## CuAuRe$_2$O$_8$ (No. 82)
PBEsol results
formation enthalpy: -1.09 eV/atom

## In$_2$TeSe (No. 187)
LDA results
remark: doubtful: it includes the strain energy of another functional's geometry
formation enthalpy: -0.35 eV/atom

## zinc blende cadmium telluride, under uniaxial strain of +0.8% in the [001] direction
Stillinger-Weber (force field) results
atomic volume: 34.5 Å3/atom
experimental value: unstrained CdTe (F-43m): volume = 34.01 Å³/atom (diffraction)

## Cd3ZnSe4 (Cm)
PBEsol results
calculated direct gap E$_g$,dir: 0.590 eV

## MgHg2S2Se (P3m1)
SevenNet-l3i5 (machine-learned potential) results
formation enthalpy: -0.54 eV/atom

## hcp lead (No. 194)
LDA results
remark: doubtful
average Fermi velocity: 10.88 10⁵ m/s

## K$_2$NiO$_2$ (No. 139)
HSE03 results
magnetization M: 0.40 μB/atom

## Cu$_5$S$_3$Se$_2$ (No. 160)
MACE-MPA-0 (machine-learned potential) results
min. optical phonon freq. at Γ (imag. as negative): 34.39 cm^-1

## Zn$_2$CdO$_3$ (No. 36), +2% equibiaxial strain in (001)
GLLB-SC results
calculated direct gap E$_g$,dir: 1.626 eV

## SnSiGe2 (P3m1), +2% biaxial strain in the (0001) plane
PBE results
mean density of states in a window of roughly ±0.2 eV centred on E$_F$: 0.076 states/eV per atom
strain energy: 8.112 meV per atom
mean in-plane stress (negative in compression): 2.526 GPa

## mercury sulfide (No. 152)
PBEsol results
atomic volume: 20.5 Å3/atom
experimental value: volume = 23.55 Å³/atom (diffraction)

## YScInN$_3$ (No. 164), P$\bar{3}$m1 configuration, 0% heteroatomic pairs
PET-OMat-S (machine-learned potential) results
atomic volume: 13.1 Å3/atom